DFT results

DFT-r2SCAN gives Ag₅In [C2/m, monoclinic] an energy of formation of -0.04 eV/atom.
HSE03 predicts that CaHfIrAl [F-43m, cubic] has a theoretical smallest direct gap of 2.123 eV and a hole mass (harmonic mean over directions) of 0.600 m_e.
DFT-r2SCAN gives B20 MnSi [P2₁3, cubic] (biaxially strained by +2.25% in the (001) plane, cell otherwise fixed) a lowest optical phonon at the zone centre (negative if imaginary) of 180.1 cm⁻¹.
DFT-r2SCAN predicts that TiW [Fd-3m, cubic] has a volume of 16.0 Å³/atom.
PET-OMat-S (machine-learned potential) predicts that MgVRu₂ [P4/mmm, tetragonal] (remark: without LO-TO splitting) has a top optical phonon of 320 cm-1.
DFT-r2SCAN gives Be4ZrTi [Immm] (-1% biaxial strain in the (001) plane) (remark: without LO-TO splitting) a top optical phonon of 634 cm-1.
DFT-r2SCAN gives Au₂Cu₂SnSb [I4mm, tetragonal] (-2% (001) biaxial strain) a lowest optical phonon at the zone centre (negative if imaginary) of 40.53 cm⁻¹.
DFT-HSE06 predicts that HfZrMo₂ [P4/mmm, tetragonal] has a theoretical band gap of 0.00 eV.
r2SCAN+SOC predicts that Hf₅Zr₃S₄ [Cm, monoclinic] (remark: doubtful: it includes the strain energy of another functional's geometry) has an energy of formation of -1.19 eV/atom.
r2SCAN+rVV10 gives Mn₃Ga₂Al [Cmmm, orthorhombic] (applied [010]–[001] shear of +4.5%) a density of states within about 0.2 eV of the Fermi level of 0.444 states/eV per atom, a spin polarisation near the Fermi level of -35.46 %, a largest spin moment on one atom of 2.959 μB, an energy relative to the unstrained cell of 8.597 meV/atom and a shear stress of 4.644 GPa.
DFT-PBEsol predicts that TiRh₂Cu [P4/mmm, tetragonal] (remark: without LO-TO splitting) has a top optical phonon of 244 cm-1.
PET-OMat-S (machine-learned potential) gives SbAlB₂P₄ [Pm, monoclinic] a volume of 16.9 Å³/atom.
OFR2 predicts that Hf₃Ge₃N₈ [R-3m, rhombohedral] (-3% (11-20) biaxial strain) has a volume of 11.3 Å³/atom.
In experiments on unstrained In0.6Ga0.4As (alloy, F-43m), the highest zone-centre phonon is 255 cm⁻¹ (far-infrared reflectivity). DFT-PBEsol predicts that In3Ga2As5 [R3m] (+3% biaxial strain in the (0001) plane, other dimensions held) (remark: without LO-TO splitting) has a top optical phonon of 238 cm-1.
PET-MAD-S 1.6 (machine-learned potential) gives Sc₂ZnAl₃ [R-3m, rhombohedral] a lowest optical phonon at the zone centre (negative if imaginary) of 142.0 cm⁻¹.
DFT (LDA) gives MgMoRuIr [F-43m] (on the lattice of MgTaRuIr) a density of states within about 0.2 eV of the Fermi level of 1.268 states/eV per atom, a mean Fermi velocity of 2.080 10⁵ m/s and a largest spin moment on one atom of 0.000 μB.
DFT-PBEsol gives MoGeAs [P3₂12, trigonal] a volume of 15.4 Å³/atom.
DFT-PBEsol gives Sr₅MgSe₄S₂ [C2/m, monoclinic] a hole mass (harmonic mean over directions) of 0.427 m_e, a shear modulus (Hill average) of 30.34 GPa, a Young's modulus (Hill average) of 75.50 GPa, a highest zone-centre vibration of the computed cell of 235.4 cm⁻¹, a Poisson's ratio (Hill average) of 0.244 and a longitudinal speed of sound in a polycrystal of 4.575 km/s.
MACE-MPA-0 (machine-learned potential) predicts that lonsdaleite Ge (+1% axial strain in the [1-100] direction) has an energy relative to the unstrained cell of 0.871 meV/atom and a uniaxial stress, positive in tension of 1.183 GPa.
DFT-r2SCAN gives Ga₃AlPAs₃ [R3m, rhombohedral] (under an applied pressure of 6 GPa) a lowest optical phonon at the zone centre (negative if imaginary) of 51.70 cm⁻¹.
DFT-PBEsol gives MgZn₆Se₇ [R3m, rhombohedral] an elastic constant C13 of 37.63 GPa, an elastic constant C33 of 112.0 GPa, an elastic constant C44 of 21.05 GPa, a Poisson's ratio (Hill average) of 0.319, a longitudinal speed of sound in a polycrystal of 4.370 km/s and a transverse speed of sound in a polycrystal of 2.255 km/s.
WC predicts that TiRu₅Si₄ [P4/mmm, tetragonal] has a volume of 12.9 Å³/atom.
MACE-MPA-0 (machine-learned potential) predicts that D022 NbAl₃ [I4/mmm, tetragonal] (remark: without LO-TO splitting) has a top optical phonon of 363 cm-1.
DFT-r2SCAN predicts that BaB₂GeO₆ [R-3, rhombohedral] (-0.75% axial strain in the [0001] direction) has an energy relative to the unstrained cell of 0.160 meV/atom and a uniaxial stress, positive in tension of -0.579 GPa.
DFT (LDA) predicts that NaGaSn [P6₃/mmc, hexagonal] has a density of states within about 0.2 eV of the Fermi level of 0.100 states/eV per atom.
DFT-r2SCAN gives CaIn₃Pd₄ [Im-3m, cubic] a volume of 18.2 Å³/atom.
revM06 predicts that CsPbBr₃ [I4/mcm, tetragonal] has a theoretical band gap of 4.10 eV.
In experiments on ZnMoO4 (P2/c), the highest zone-centre phonon is 878 cm⁻¹ (powder, FT-Raman). DFT-PBEsol predicts that beta-ZnMoO₄ (remark: without LO-TO splitting) has a top optical phonon of 859 cm-1.
HSEsol predicts that CaTl₂O₂ [R-3m, rhombohedral] has a theoretical band gap of 2.29 eV.
r2SCAN+D3(BJ) predicts that Ca₃MgO [Pm-3m, cubic] has a volume of 24.1 Å³/atom.
DFT-PBEsol gives MnPt₄ [I4/m, tetragonal] (remark: not the ground state) a theoretical band gap of 0.00 eV.
rVV10 predicts that TiHfSSe₃ [P3m1, trigonal] (under an applied pressure of 1.5 GPa) has a density of states within about 0.2 eV of the Fermi level of 0.184 states/eV per atom.